Measurements on BaSrTi2O6 (alloy, Pm-3m) find a smallest direct gap of 3.96 eV (film, optical transmittance).
Q: What does DFT-r2SCAN give for BaSrTi2O6 (P4/mmm, tetragonal) (+1.5% uniaxial deformation along [001])?
A: The calculated minimum vertical band gap is 2.396 eV.

Q: What does DFT-r2SCAN give for InGa2Al5N8 (P-42m, tetragonal) (-1.5% (001) biaxial strain)?
A: The calculated minimum vertical band gap is 2.914 eV.

In experiments on CdTe (F-43m), the band gap is 1.47 eV (direct).
Q: What does GW (G0W0@PBE) give for zinc-blende CdTe?
A: The calculated minimum vertical band gap is 1.345 eV.

Q: What does DFT (LDA) give for YScN2 (C2/m) (remark: doubtful: the gap is so narrow that the bands may be crossed or inverted)?
A: The calculated minimum vertical band gap is 0.576 eV.

Task: estimate the HSE06@PBE result for KGaSe2 (I-42d, tetragonal) (+2.4% biaxial strain in (001), no Poisson relaxation).
Answer: calculated minimum vertical band gap 2.400 eV

Q: What does HSE06@PBE give for BaClI (F-43m, cubic) (keeping the SrClI lattice)?
A: The calculated minimum vertical band gap is 5.546 eV.

Q: What does GW (G0W0@PBE) give for Ga3AlPAs3 (Amm2, orthorhombic) (+1.6% uniaxial deformation along [010])?
A: The calculated minimum vertical band gap is 1.319 eV.

Task: estimate the DFT-PBE result for GeSi2O6 (C222, orthorhombic) (+2.25% biaxial strain in (001), no Poisson relaxation).
Answer: calculated minimum vertical band gap 4.284 eV

Task: estimate the DFT-HSE06 result for ScB2N3 (Amm2) (on the lattice of AlB2N3).
Answer: calculated minimum vertical band gap 1.986 eV

Task: estimate the DFT-PBE result for layered LiRhO2.
Answer: calculated minimum vertical band gap 1.484 eV

Task: estimate the DFT-PBEsol result for Pb3SnTi2O9 (Pm).
Answer: calculated minimum vertical band gap 2.145 eV

Measurements on SnO2 (P42/mnm) find a band gap of 3.47 eV (298 K).
Q: What does GW (G0W0@PBE) give for rutile SnO2 (P42/mnm)?
A: The calculated minimum vertical band gap is 2.020 eV.

Q: What does HSE06@PBE give for CdZnPt2F12 (P-1, triclinic)?
A: The calculated minimum vertical band gap is 4.070 eV.

Task: estimate the PBE0 result for Li3N (P6/mmm) (+1.5% biaxial strain in the (10-10) plane).
Answer: calculated minimum vertical band gap 2.820 eV

When CuGaS2 (chalcopyrite, I-42d) is measured, the band gap is 2.5 eV (298 K).
Q: What does DFT-HSE06 give for CuGaS2 (P63/mmc, hexagonal)?
A: The calculated minimum vertical band gap is 1.636 eV.

Q: What does HSE06+D3(BJ) give for MgZnSi2O6 (C2/c, monoclinic) (sheared by +0.75% between the [100] and [010] axes) (remark: doubtful: the cell may not be fully relaxed)?
A: The calculated minimum vertical band gap is 6.175 eV.

Task: estimate the HSE06@PBE result for Zn2ZrGeO6 (R3, rhombohedral).
Answer: calculated minimum vertical band gap 5.076 eV

Task: estimate the DFT-PBEsol result for Li2MgTa2O7 (I4/mmm, tetragonal).
Answer: calculated minimum vertical band gap 2.634 eV

Task: estimate the r²SCAN+rVV10 result for SnSSe (C2/m, monoclinic).
Answer: calculated minimum vertical band gap 1.387 eV

Task: estimate the GW (G0W0@PBE) result for HfNiGe (F-43m, cubic).
Answer: calculated minimum vertical band gap 1.956 eV

Q: What does PBE+D3(BJ) give for Hf3ZrS6Se2 (Cm, monoclinic)?
A: The calculated minimum vertical band gap is 0.427 eV.

Q: What does DFT-r2SCAN give for half-Heusler ZrPdSn?
A: The calculated minimum vertical band gap is 1.282 eV.

In experiments on GeO2 (P42/mnm), the band gap is 4.68 eV (rutile).
Q: What does GW (G0W0@PBEsol) give for rutile GeO2 (P42/mnm, tetragonal)?
A: The calculated minimum vertical band gap is 3.093 eV.

Experiment gives GaP0.5As0.5 (alloy, F-43m) a smallest direct gap of 2.04 eV (polycrystal, 1e+17 carriers per cm³, 300 K, electroreflectance).
Q: What does DFT-PBEsol give for CuAu-ordered Ga2PAs?
A: The calculated minimum vertical band gap is 1.041 eV.